crystal; space group; system; method; remark; result; experimental value
B2 YZn; Pm-3m; -; optB88-vdW; without LO-TO splitting; ω_max(Γ) 139 1/cm; -
delafossite copper gallium oxide; -; +1% biaxial strain in the (0001) plane; DFT-PBEsol; -; "cell length a 3.004 angstrom; c 17.07 angstrom; density 6.174 g cm⁻³; mean nearest-neighbour distance 1.883 angstrom; smallest first-neighbour distance of oxygen 1.844 angstrom; distance from oxygen to the furthest atom in its first coordination sphere 2.002 angstrom"; "unstrained CuGaO2 (R-3m): density 6.034 g/cm³ (X-ray); unstrained CuGaO2 (delafossite, R-3m): a = 2.98 Å"
blue gold (AuIn2); -; -; DFT (r2SCAN); -; volume per atom 23.7 Å^3/atom; volume 22.91 Å³/atom (diffraction)
In2AlAs3; P-3m1; -; DFT (LDA); -; volume per atom 20.6 Å^3/atom; -